Simulation summary

monoclinic ZrO2 [P21/c], (010) surface, 7.8 Å film
functional: HSE06@PBE
calculated band gap: 3.52 eV
measured: bulk ZrO2 (P21/c): band gap = 5.5 eV

N2NbOSc [#65]
functional: revPBE
calculated band gap: 1.24 eV

GeSc2Te4 [I-4m2], (100) surface, 5.8 Å film
functional: DFT-HSE06
calculated band gap: 1.33 eV

AlAs3Ga2, (11-20)-oriented slab, about 8 Å thick ({110} on the underlying cubic axes), with Sb for the outermost As
functional: HSE06@PBE
calculated band gap: 1.04 eV

H2CrO2 [Cmc21], sheet, 2 layers
functional: LDA+U
remark: not the ground state
calculated band gap: 1.22 eV

2H-S2W [#194], 2D sheet, 5 layers
functional: PW91
calculated band gap: 1.13 eV
measured: S2W (P63/mmc): band gap = 2.73 eV (monolayer, two-photon absorption)

AgAsBa [#194]
functional: DFT-PBEsol
calculated band gap: 0.00 eV

HgZnSe2 [P3m1]
functional: HSE03
calculated band gap: 0.65 eV

AsF6Rb [#148], (11-20) facet, 11.7 Å film
functional: DFT-PBE
calculated band gap: 4.94 eV

Rb2PdC2 [P-3m1], (11-20) surface, 8.0 Å film
functional: DFT-PBEsol
calculated band gap: 0.96 eV
measured: Rb2PdC2 (P-3m1): optical gap = 2.77 eV (at the absorption edge's inflection point, at an unstated temperature, by diffuse reflectance, on a powder)

orthorhombic GeS, 2D sheet, 2 layers
functional: rev-vdW-DF2
calculated band gap: 1.40 eV
measured: GeS (Pnma): band gap = 1.6 eV (nanostructure, 60 layers, absorption edge)

AuBi2, (111)-oriented slab, about 8 Å thick, with Sb for the outermost Bi
functional: DFT (LDA)
calculated band gap: 0.00 eV

AuLaO2 [#166], (11-20) facet, 7.8 Å film
functional: PBEsol+D3
calculated band gap: 2.58 eV

HfMgN2 [#122], (1 1 0) facet, 3.4 Å film
functional: HSE06@PBE
calculated band gap: 2.36 eV

M'-LuO4Ta, (0 1 0) facet, 5.4 Å film
functional: DFT-PBE
calculated band gap: 4.64 eV

PtSi2Zr [#26], (0 1 0) facet, 6.9 Å film
functional: DFT-r2SCAN
calculated band gap: 0.00 eV

BiSb2ScSe2Te4, 2D sheet
functional: r²SCAN+rVV10
calculated band gap: 1.10 eV

PtS2Se2Sn [#6], 2D sheet, 1 layer
functional: DFT (LDA)
calculated band gap: 0.75 eV

Al2Cu [#10], (0 0 1) facet, 6.6 Å film
functional: DFT (LDA)
calculated band gap: 0.00 eV
measured: bulk Al2Cu (Al2Cu type, I4/mcm): band gap = 0 eV (a metal, no gap)

Al2SbP [R3m], (11-20) surface, 6.2 Å film
functional: DFT-r2SCAN
remark: doubtful: so small a gap may close between the k-points
calculated band gap: 0.05 eV

Cd3SSeTe [Cm], (010) surface, 8.7 Å film
functional: PBE+D3
calculated band gap: 1.53 eV

TiPtNiAl3 [Amm2], (010) surface, 7.8 Å film
functional: WC
calculated band gap: 0.00 eV

B1 ClCs, (0 0 1) facet, 3.5 Å film
functional: r²SCAN+D3(BJ)
calculated band gap: 5.23 eV
measured: bulk ClCs (Pm-3m): band gap = 8.3 eV

C2N4NbTa4V [#156]
functional: DFT-PBEsol
calculated band gap: 0.00 eV

O5Ta2 [#65], (0 1 0) facet, 6.5 Å film
functional: PBE0@PBE
calculated band gap: 4.45 eV
measured: bulk O5Ta2 (Amm2): band gap = 4.0 eV (powder, diffuse reflectance)

NaPb3 [Pm-3m], (111) surface, 11.2 Å film
functional: DFT-r2SCAN
calculated band gap: 0.00 eV
measured: bulk NaPb3 (cubic, Pm-3m): band gap = 0 eV (a metal, no gap)

wurtzite GaN [P63mc], (10-10) surface, 11.2 Å film
functional: RPBE+D3
calculated band gap: 1.48 eV
measured: bulk GaN (wurtzite, P63mc): band gap = 3.4 eV (optical)

MgCdTe2 [R3m], (11-20) surface, 11.4 Å film
functional: HSE06@PBE
calculated band gap: 2.47 eV

AlB3N2P2 [Cm]
functional: HSE06@PBE
calculated band gap: 2.55 eV

HfPdSi [Pnma], (010) surface, 7.8 Å film
functional: DFT-PBEsol
calculated band gap: 0.00 eV

chalcopyrite CuInS2 [I-42d], (110) surface, 5.8 Å film
functional: DFT (LDA)
calculated band gap: 0.89 eV
measured: bulk CuInS2 (I-42d): band gap = 1.55 eV (bulk)

SnTe [#166], 2D sheet, 3 layers
functional: DFT-PBEsol
remark: doubtful: the gap is so narrow that the bands may be crossed or inverted
calculated band gap: 0.02 eV
measured: SnTe (ferroelectric distorted rock salt, 1 unit cell thick, Fm-3m): band gap = 1.5 eV (few layers, film, 0.63 nm, (001) face, 4.7 K, scanning tunneling spectroscopy)